Simulation summary

DFT (PBEsol) predicts that HfTiRhCu$_3$ (space group P4mm, no. 99) (on the lattice of HfTiRhAu3) has a reflectivity R(λ = 589 nm) of 51.26 %, a refractive index at a wavelength of 589 nm of 3.359, an extinction coefficient κ (λ = 589 nm) of 2.927, a refractive index at a wavelength of 193 nm of 0.990 and an extinction coefficient κ (λ = 193 nm) of 2.038.
DFT (PBEsol) gives CuSn$_2$ (space group Fm-3m, no. 225) a Hill shear modulus of 12.47 GPa, a VRH Young's modulus of 35.40 GPa, a stiffness matrix element C11 of 116.1 GPa, a stiffness matrix element C12 of 52.30 GPa, a stiffness matrix element C44 of 5.84 GPa and an isotropic Poisson ratio (VRH) of 0.420.
rVV10 gives Pb$_4$H$_6$Cl$_{10}$Si$_4$ (space group P-1, no. 2) (remark: without LO-TO splitting) a maximum zone-center phonon frequency (no LO-TO splitting) of 1689 cm⁻¹.
PBEsol+DMFT predicts that YCoZn$_4$ (space group F-43m, no. 216) has a largest lasting magnetic moment of any d shell in the paramagnetic regime of 0.063 μ_B and a largest instantaneous d-electron local moment of 1.422 μ_B.
r2SCAN meta-GGA gives BaSrZr2As4O16 (space group C2/m) (+3.6% shear strain between [010] and [001]) a mean nearest-neighbor separation of 1.800 Å, a shortest Sr–X distance (X in the first shell) of 2.648 Å and a longest Sr–neighbour distance in the first coordination sphere of 2.680 Å.
HSE06+D3 predicts that C$_{14}$H$_{14}$N$_4$O$_4$ (space group P-1, no. 2) (at 1 GPa) has an atomic volume of 8.9 Å^3/atom. In the lab, C14H14N4O4 (P-1) at ambient pressure shows a volume of 9.93 Å³/atom (298 K, diffraction).
DFT (PBEsol) predicts that Mn3C (space group Pnma) has a formation energy per atom of -0.21 eV/atom. Experiment gives it a formation enthalpy of -3.6 kcal/mol, or -0.039 eV/atom (298 K).
r2SCAN meta-GGA gives K$_2$AlF$_6$ (space group P-3m1, no. 164) (at 10 GPa) a density of states N(E) averaged over approximately E$_F$ ± 0.2 eV of 1.287 states/eV per atom.
r2SCAN meta-GGA gives Au$_8$Zn$_2$Al (space group C2/m, no. 12) (-1% biaxial strain in the (100) plane) an atomic volume of 16.7 Å^3/atom.
MS-PBEl gives YScAu$_2$Pb$_2$ (space group P3m1, no. 156) a theoretical band gap of 0.00 eV.
r2SCAN+D4 gives Kr (space group P6$_3$/mmc, no. 194) a theoretical lowest direct bandgap of 8.069 eV. When Kr (solid, Fm-3m) is measured, the band gap is 11.7 eV.
PET-OMAD-S (machine-learned potential) predicts that WSb2 (space group Pa-3) has an energy relative to the Pnnm phase of 460.1 meV per atom.
PBEsol+DMFT gives MnCo$_3$ (space group P-6m2, no. 187) a largest lasting magnetic moment of any d shell in the paramagnetic regime of 0.545 μ_B, a largest instantaneous d-electron local moment of 2.110 μ_B and a m*/m$_{band}$ of 1.727.
DFT-LDA gives Hf5Bi4 (space group I4/m) (remark: doubtful: it includes the strain energy of another functional's geometry) a formation energy per atom of -0.20 eV/atom.
r2SCAN meta-GGA gives SrAuAs (space group P6$_3$/mmc, no. 194) a stiffness matrix element C44 of 28.53 GPa, an isotropic Poisson ratio (VRH) of 0.257, a v$_L$ (polycrystal) of 3.751 km/s, a transverse wave speed c$_T$ in a polycrystalline solid of 2.146 km/s and a θ$_D$^el of 243.3 K.
HSE06+BSE gives antifluorite Mg2Ge (space group Fm-3m) (+2% uniaxial strain along [001], other dimensions held) a median ħω of optical transitions of 2.753 eV.
MACE-MPA-0 (machine-learned potential) gives Ta$_{11}$Mo (space group Cmmm, no. 65) a Hill shear modulus of 41.93 GPa, a VRH Young's modulus of 118.1 GPa, an isotropic Poisson ratio (VRH) of 0.408, a v$_L$ (polycrystal) of 4.102 km/s, a transverse wave speed c$_T$ in a polycrystalline solid of 1.617 km/s and a θ$_D$^el of 208.2 K.
MACE-MPA-0 (machine-learned potential) predicts that Sc$_3$Sn (space group Pm-3m, no. 221) (on the lattice of Ti3Sn) has a Hill shear modulus of 78.05 GPa, a VRH Young's modulus of 199.7 GPa, a stiffness matrix element C11 of 215.5 GPa, a stiffness matrix element C12 of 118.6 GPa, a stiffness matrix element C44 of 107.4 GPa and an isotropic Poisson ratio (VRH) of 0.279.
WC gives Mg$_3$Zn$_3$S$_5$Se (space group P1, no. 1) (remark: doubtful: it includes the strain energy of another functional's geometry) a formation energy per atom of -1.10 eV/atom.
HSE06+D3 gives N (space group C2/m, no. 12) (at 1 GPa) a theoretical lowest direct bandgap of 9.466 eV. Experimentally, N2 (Pa-3) has an optical gap of 8.5 eV (film, 6 K, VUV absorption).
mBEEF gives Y$_3$NbO$_7$ (space group Pnma, no. 62) (remark: doubtful: it includes the strain energy of another functional's geometry) a formation energy per atom of -3.68 eV/atom.
PET-OMat-S (machine-learned potential) gives TaB$_2$ (space group R-3m, no. 166) a frequency of the lowest Γ-point optical mode (negative values denote imaginary frequencies) of 145.4 cm⁻¹.
MACE-MPA-0 (machine-learned potential) gives a sheet of As$_2$Se$_3$ (+1.2% biaxial strain in its plane) an E$_{strain}$ of 1.381 meV per atom and a mean in-plane stress (σ$_{xx}$ + σ$_{yy}$)/2 (negative in compression) of 0.469 N/m.
rMS-RPBEl predicts that LuScSi (space group I4/mmm) (-3% biaxial strain in the (001) plane, other dimensions held) has a density of states N(E) averaged over approximately E$_F$ ± 0.2 eV of 1.076 states/eV per atom, an E$_{strain}$ of 27.81 meV per atom and a direction-averaged in-plane stress σ$_{ip}$ (positive for tension) of -5.790 GPa.
HSE06 hybrid DFT predicts that Ba$_2$FePtO$_6$ (space group Fm-3m, no. 225) (+0.8% biaxial strain in the (110) plane) has a magnetic moment per atom of 0.60 Bohr magnetons per atom.
WC predicts that MoIn$_2$SbO$_8$ (space group Cmmm, no. 65) has a theoretical band gap of 0.00 eV.
r2SCAN+D3(BJ) predicts that POI$_3$ (space group Pmn2$_1$, no. 31) has a formation energy per atom of -0.76 eV/atom.
DFT (PBEsol) gives Cr3Au5 (space group Cmmm) (-1.5% biaxial strain in the (001) plane) (remark: not the ground state) a magnetic moment per atom of 1.50 Bohr magnetons per atom.
DFT-LDA gives V$_2$InGe (space group P4/mmm, no. 123) a density of states N(E) averaged over approximately E$_F$ ± 0.2 eV of 0.752 states/eV per atom and an average electron speed at the Fermi level of 3.706 10⁵ m/s.
r2SCAN meta-GGA predicts that PtSTe (space group F-43m) has an isotropic Poisson ratio (VRH) of 0.287, a v$_L$ (polycrystal) of 3.287 km/s, a transverse wave speed c$_T$ in a polycrystalline solid of 1.797 km/s and a θ$_D$^el of 203.5 K.
rVV10 gives KrF$_3$ (space group P2$_1$/c, no. 14) (remark: doubtful) a hole conductivity effective mass (directional harmonic mean) of 6.047 m_e.
HSE06 hybrid DFT predicts that Pb2Cd2S3Se (space group P4/mmm) has a theoretical band gap of 0.00 eV.